DFT results

ScYBN3 (P3m1, No. 156) by WC (remark: doubtful: the gap is so narrow that the bands may be crossed or inverted) -> calculated smallest direct gap 1.296 eV
hafnium titanium oxide (HfTi3O8) (P2/m, No. 10), (100) plane strained biaxially by -0.5% by GFN1-xTB (tight binding) -> calculated smallest direct gap 1.482 eV
AgPS3 (C2/m, No. 12) by hybrid DFT (HSE06) -> calculated smallest direct gap 2.744 eV
Ag2FCl (P4/mmm, No. 123) by hybrid DFT (HSE06) -> calculated smallest direct gap 4.229 eV
lithium tantalum vanadium oxide (Li2TaVO6) (R3, No. 146) by DFT-PBE -> calculated smallest direct gap 2.812 eV
strontium rhodium tantalum oxide (Sr4RhTaO8) (C2/m, No. 12) by r2SCANh -> calculated smallest direct gap 2.402 eV
Mg2GeO4 (Fd-3m) by revTPSS -> calculated smallest direct gap 3.344 eV [expt.: Mg2GeO4 (spinel, Fd-3m): optical gap = 5.1 eV (film, spectroscopic ellipsometry)]
Al3As2Sb (P3m1), +1.5% biaxial strain in the (10-10) plane by r2SCAN+rVV10 -> calculated smallest direct gap 0.941 eV
barium zirconium tin oxide (Ba3ZrSn2O9) (P4/mmm, No. 123) by DFT-PBEsol -> calculated smallest direct gap 1.768 eV
lead aluminum titanium oxide (PbAl2TiO6) (P4/mmm, No. 123) by DFT (LDA) -> calculated smallest direct gap 0.961 eV
defect chalcopyrite Al2HgTe4, under an applied pressure of 4 GPa by DFT-PBE -> calculated smallest direct gap 1.255 eV
gallium aluminum oxide (GaAlO3) (I4/mcm, No. 140) by mBJ -> calculated smallest direct gap 2.217 eV [expt.: GaAlO3 (alloy, R-3c): band gap = 6.45 eV (film, XPS energy-loss onset)]
barium tin zirconium oxide (BaSnZr2O6) (I-42m, No. 121) by DFT-PBEsol -> calculated smallest direct gap 2.679 eV
Ga2SbAs (P-4m2, No. 115), strained +2.25% in shear between [100] and [001] by DFT (LDA) (remark: doubtful: the gap is so narrow that the bands may be crossed or inverted) -> calculated smallest direct gap 0.092 eV [expt.: unstrained GaAs0.5Sb0.5 (alloy, F-43m): band gap = 0.81 eV]
copper gallium indium oxide (Cu2GaInO4) (P-3m1, No. 164) by DFT-PBEsol -> calculated smallest direct gap 0.981 eV
indium gallium aluminum phosphide (InGa3AlP5) (R3m, No. 160) by DFT (r2SCAN) -> calculated smallest direct gap 1.566 eV
AlN (F-43m) by HSE06@PBE -> calculated smallest direct gap 5.353 eV [expt.: AlN (F-43m): smallest direct gap = 5.93 eV (film, spectroscopic ellipsometry)]
orthorhombic barium diiodide, +2.25% axial strain in the [100] direction by PBE0 -> calculated smallest direct gap 5.114 eV
indium aluminum oxide (InAlO3) (R3c, No. 161) by rSCAN -> calculated smallest direct gap 3.083 eV
2H-CuInO2 (P63/mmc), +2.4% biaxial strain in the (0001) plane by hybrid DFT (HSE06) -> calculated smallest direct gap 2.324 eV
platinum palladium selenide (PtPdSe4) (P2_1/c, No. 14), (001) plane strained biaxially by -0.5% by optB88-vdW (remark: doubtful: the gap is so narrow that the bands may be crossed or inverted) -> calculated smallest direct gap 0.524 eV
Sr2ScTaO6 (Amm2), +1.8% shear strain between [001] and [100] by DFT-PBEsol (remark: doubtful: the cell may not be fully relaxed) -> calculated smallest direct gap 1.452 eV
Bi2As4Se6Te3, atomically thin sheet by PBE0@PBE -> calculated smallest direct gap 1.737 eV
CeO2 (ceric oxide) (I4_1/amd, No. 141) by DFT (LDA) -> calculated smallest direct gap 1.718 eV [expt.: CeO2 (cubic fluorite, Fm-3m): smallest direct gap = 3.27 eV (powder, UV-vis absorption)]
cubic hafnium(IV) oxide by GW (G0W0 from PBE) -> calculated smallest direct gap 5.208 eV [expt.: HfO2 (phase not stated): smallest direct gap = 5.9 eV]
magnesium zinc oxide (MgZnO2) (Cm, No. 8), ε_biax = +2% in the (010) plane, all other strains zero by HSE06@PBE -> calculated smallest direct gap 3.409 eV [expt.: MgZnO2 (alloy, P63mc): band gap = 4.5 eV (film)]
PbCsIClBr (Pmmm, No. 47), strained +3% in shear between [010] and [100] by DFT-PBEsol -> calculated smallest direct gap 1.284 eV
AlInAsSb (Pmm2, No. 25), with the lattice vectors of GaAlAsSb by LAK -> calculated smallest direct gap 1.199 eV
yttrium scandium indium nitride (YSc2InN4) (I-4m2, No. 119) by hybrid DFT (HSE06) -> calculated smallest direct gap 1.864 eV
tetragonal germanium(IV) oxide by B3LYP -> calculated smallest direct gap 3.707 eV [expt.: band gap = 4.68 eV (rutile, 10 K, optical absorption)]
ZnSe (P63mc), on the lattice of ZnS by DFT (LDA) -> calculated smallest direct gap 1.582 eV [expt.: unstrained ZnSe (wurtzite, P63mc): band gap = 2.83 eV]
MoWSe3Te, atomically thin sheet by HSE03 -> calculated smallest direct gap 1.678 eV